DFT results

compound & symmetry & case & functional & result & expt. \\
\hline
CsBiF4 & P-3m1 & - & hybrid DFT (HSE06) & computed least direct gap 6.11 eV; density 5.75 g/cm³; energy above competing phases 43 meV/atom & - \\
RbZn3ScS5 & #160 & - & HSEsol & computed least direct gap 3.36 eV; density 3.84 g/cm³; energy above competing phases 16 meV/atom & - \\
OsVO4 & #109 & - & hybrid DFT (HSE06) & computed least direct gap 1.70 eV & - \\
Ra2MgCl6 & Fm-3m & - & hybrid DFT (HSE06) & computed least direct gap 5.95 eV & - \\
PbHgF6 & #148 & - & DFT-PBE & computed least direct gap 1.31 eV & - \\
SrCaHf2O6 & I-42m & - & hybrid DFT (HSE06) & computed least direct gap 5.84 eV & - \\
Na3SbO4 & #13 & - & hybrid DFT (HSE06) & computed least direct gap 4.15 eV & - \\
Si3As4O12 & #146 & - & DFT (r2SCAN) & computed least direct gap 5.20 eV & - \\
CsAlF3 & #225 & - & DFT (r2SCAN) & computed least direct gap 4.58 eV & - \\
TlLuS2 & #166 & - & hybrid DFT (HSE06) & computed least direct gap 3.23 eV & - \\
Zn2Ru5Se10S2 & Pca21 & - & hybrid DFT (HSE06) & computed least direct gap 1.23 eV & - \\
CaCd2As2 & #164 & - & DFT (r2SCAN) & computed least direct gap 0.77 eV & - \\
RbAuBr3 & C2/m & - & r2SCAN+rVV10 & computed least direct gap 0.50 eV & - \\
TlTaBr6 & #216 & - & hybrid DFT (HSE06) & computed least direct gap 2.62 eV; computed band gap with spin-orbit coupling 2.44 eV & - \\
TiCo2Be & #225 & - & hybrid DFT (HSE06) & computed least direct gap 0.45 eV & - \\
K3Mn2OsH9 & #194 & - & r2SCAN+rVV10 & computed least direct gap 1.32 eV & - \\
Sr2LuSbO6 & #225 & - & r2SCANh & computed least direct gap 5.45 eV; density 6.81 g/cm³; energy above competing phases 36 meV/atom & density = 6.9 g/cm³ (cubic) \\
Sr3BiO3Br3 & #160 & - & HSEsol & computed least direct gap 5.49 eV; density 5.26 g/cm³; energy above competing phases 11 meV/atom & - \\
Rb2YBiS4 & #10 & - & HSE06+D3 & computed least direct gap 3.02 eV; density 4.65 g/cm³; energy above competing phases -1 meV/atom & - \\
Be2SiO4 & #122 & - & hybrid DFT (HSE06) & computed least direct gap 8.12 eV & Be2SiO4 (R-3): band gap = 8.5 eV (single crystal, 300 K, estimate from VUV reflection and luminescence excitation spectra) \\
PtSi2As2 & Cc & - & r2SCAN+rVV10 & computed least direct gap 0.55 eV & - \\
Cs2Hg3Te4 & #60 & no spin & r2SCAN+rVV10 & computed least direct gap 1.48 eV & - \\
Au2O3 & #43 & - & hybrid DFT (HSE06) & computed least direct gap 2.90 eV; computed band gap with spin-orbit coupling 2.59 eV; density 11.04 g/cm³; energy above competing phases 81 meV/atom & density = 11.33 g/cm³ \\
BaHfF6 & #225 & - & hybrid DFT (HSE06) & computed least direct gap 9.10 eV; density 3.65 g/cm³; energy above competing phases -6 meV/atom & - \\